DFT results

Ti₆C₃N₂ (C2/m), -3% equibiaxial strain in (010) by r²SCAN → lattice parameter along the a axis 5.124 Å, unit-cell parameter b 9.271 Å, cell parameter along the c axis 5.088 Å, D_calc 5.124 g cm⁻³, average nearest-neighbour interatomic distance 2.041 Å, d_min(C–first shell) 2.001 Å
BaSrZr2O6 (P4/mmm) by r²SCAN → lattice parameter along the a axis 5.910 Å, cell parameter along the c axis 4.177 Å, D_calc 5.729 g cm⁻³, average nearest-neighbour interatomic distance 2.261 Å
Ta₄ReTe₁₀ (Cm), -2% equibiaxial strain in (001) by r2SCAN+rVV10 → lattice parameter along the a axis 19.84 Å, unit-cell parameter b 3.581 Å, cell parameter along the c axis 11.17 Å, D_calc 9.205 g cm⁻³, average nearest-neighbour interatomic distance 2.745 Å, d_min(Re–first shell) 2.698 Å
Mg₂LaSmCu₄ (P6̄m2) by PBEsol → lattice parameter along the a axis 4.569 Å, cell parameter along the c axis 8.639 Å, D_calc 6.294 g cm⁻³, average nearest-neighbour interatomic distance 2.765 Å, d_min(Sm–first shell) 2.836 Å, longest Sm–neighbour distance in the first coordination sphere 3.362 Å
NbV₂P (Cmcm), -2% equibiaxial strain in (001) by r²SCAN → lattice parameter along the a axis 3.235 Å, unit-cell parameter b 9.041 Å, cell parameter along the c axis 7.476 Å, D_calc 6.860 g cm⁻³, average nearest-neighbour interatomic distance 2.396 Å, d_min(V–first shell) 2.352 Å
Zn₇HgSe₇Te (P3m1) by HSE06 → lattice parameter along the a axis 4.102 Å, cell parameter along the c axis 27.01 Å, D_calc 5.646 g cm⁻³, average nearest-neighbour interatomic distance 2.490 Å, d_min(Zn–first shell) 2.459 Å, longest Zn–neighbour distance in the first coordination sphere 2.654 Å
CuSiAsS (R3m) by r²SCAN → lattice parameter along the a axis 3.774 Å, cell parameter along the c axis 18.50 Å, D_calc 4.337 g cm⁻³, average nearest-neighbour interatomic distance 2.217 Å
ZnMoO₃ (R3c) by PBEsol → lattice parameter along the a axis 5.273 Å, cell parameter along the c axis 13.20 Å, D_calc 6.565 g cm⁻³, average nearest-neighbour interatomic distance 1.961 Å
Pb2MnReO6 (Fm-3m) by PBEsol (remark: doubtful) → lattice parameter along the a axis 7.872 Å, D_calc 10.23 g cm⁻³, average nearest-neighbour interatomic distance 2.123 Å
TaNb11 (Immm), -1% biaxial strain in the (010) plane by r²SCAN → lattice parameter along the a axis 4.615 Å, unit-cell parameter b 9.507 Å, cell parameter along the c axis 9.772 Å, D_calc 9.319 g cm⁻³, average nearest-neighbour interatomic distance 2.821 Å, d_min(Nb–first shell) 2.813 Å
Pt₈Cu₃AgGa₄ (Immm), under 10 GPa by r²SCAN → lattice parameter along the a axis 5.621 Å, unit-cell parameter b 6.933 Å, cell parameter along the c axis 11.25 Å, D_calc 16.20 g cm⁻³, average nearest-neighbour interatomic distance 2.604 Å, d_min(Cu–first shell) 2.578 Å
Nb₂MoAl₁₂ (Cm) by r²SCAN → lattice parameter along the a axis 5.313 Å, unit-cell parameter b 17.94 Å, cell parameter along the c axis 5.261 Å, D_calc 4.068 g cm⁻³, average nearest-neighbour interatomic distance 2.647 Å, lattice parameter β (conventional cell) 99.63 deg
Sc₄GeSe₃ (P2/c), -3% equibiaxial strain in (001) by r²SCAN → lattice parameter along the a axis 6.537 Å, unit-cell parameter b 7.539 Å, cell parameter along the c axis 6.847 Å, D_calc 5.079 g cm⁻³, average nearest-neighbour interatomic distance 2.664 Å, d_min(Sc–first shell) 2.629 Å
Al₂GeSe (I4̄2d), -0.8% equibiaxial strain in (001) by HSE06 → lattice parameter along the a axis 5.680 Å, cell parameter along the c axis 11.67 Å, D_calc 3.627 g cm⁻³, average nearest-neighbour interatomic distance 2.456 Å, d_min(Ge–first shell) 2.429 Å, longest Ge–neighbour distance in the first coordination sphere 2.429 Å
TeAs₂ (P3̄m1), uniaxial strain ε = -0.75% along [11̄00] by r2SCAN+D3(BJ) → lattice parameter along the a axis 3.897 Å, cell parameter along the c axis 16.80 Å, D_calc 6.225 g cm⁻³, average nearest-neighbour interatomic distance 2.703 Å, d_min(As–first shell) 2.563 Å, longest As–neighbour distance in the first coordination sphere 2.952 Å
trirutile Cr₂TeO₆, spin-unpolarized by r²SCAN → lattice parameter along the a axis 4.524 Å, cell parameter along the c axis 9.149 Å, D_calc 5.810 g cm⁻³, average nearest-neighbour interatomic distance 1.916 Å; vs measured: Cr2TeO6 (trirutile, P42/mnm): a = 4.546, c = 9.014 Å
Al₃GaS₄F₄ (P3m1) by HSE06+D3 → lattice parameter along the a axis 7.242 Å, cell parameter along the c axis 5.163 Å, D_calc 2.513 g cm⁻³, average nearest-neighbour interatomic distance 1.879 Å
MgBe₃Ge₄P₈ (C2) by HSE06 → lattice parameter along the a axis 7.474 Å, unit-cell parameter b 10.57 Å, cell parameter along the c axis 7.483 Å, D_calc 3.312 g cm⁻³, average nearest-neighbour interatomic distance 2.228 Å, lattice parameter β (conventional cell) 90.07 deg
C₄O₂S₄ (P2₁/c) by HSE06+D3 → lattice parameter along the a axis 4.047 Å, unit-cell parameter b 10.91 Å, cell parameter along the c axis 8.451 Å, D_calc 1.922 g cm⁻³, average nearest-neighbour interatomic distance 1.443 Å, lattice parameter β (conventional cell) 105.4 deg; vs measured: a = 3.932, b = 10.886, c = 8.3 Å (on the paper's own axes)
Fe₃NiSi₄ (R3), under 5 GPa by PBEsol → lattice parameter along the a axis 6.185 Å, cell parameter along the c axis 7.660 Å, D_calc 6.646 g cm⁻³, average nearest-neighbour interatomic distance 2.267 Å, d_min(Fe–first shell) 2.255 Å, longest Fe–neighbour distance in the first coordination sphere 2.720 Å
C₄H₁₂F₄O₂S₂Sn₂ (P1̄), under 4.5 GPa by r2SCAN+rVV10 → lattice parameter along the a axis 5.111 Å, unit-cell parameter b 7.261 Å, cell parameter along the c axis 7.318 Å, D_calc 3.204 g cm⁻³, average nearest-neighbour interatomic distance 1.378 Å
hexagonal-diamond germanium, +3% equibiaxial strain in (112̄0) by r²SCAN → lattice parameter along the a axis 4.077 Å, cell parameter along the c axis 6.803 Å, D_calc 5.028 g cm⁻³, average nearest-neighbour interatomic distance 2.478 Å, d_min(Ge–first shell) 2.478 Å, longest Ge–neighbour distance in the first coordination sphere 2.532 Å; vs measured: Ge (P63/mmc): a = 3.986, c = 6.577 Å (nanostructure, synchrotron X-ray diffraction); unstrained Ge (Fd-3m): density = 5.3 g/cm³ (grey-white form)
NbW₃S₄Se₄ (Imm2), uniaxial strain ε = +3% along [001] by r2SCAN+D3(BJ) → lattice parameter along the a axis 3.253 Å, unit-cell parameter b 25.28 Å, cell parameter along the c axis 5.835 Å, D_calc 7.535 g cm⁻³, average nearest-neighbour interatomic distance 2.462 Å, d_min(Nb–first shell) 2.467 Å
RbPrSe₂ (R3̄m) by PBEsol → lattice parameter along the a axis 4.307 Å, cell parameter along the c axis 23.59 Å, D_calc 5.052 g cm⁻³, average nearest-neighbour interatomic distance 3.064 Å, d_min(Rb–first shell) 3.427 Å, longest Rb–neighbour distance in the first coordination sphere 3.427 Å; vs measured: a = 4.352, c = 23.655 Å (153 K, diffraction)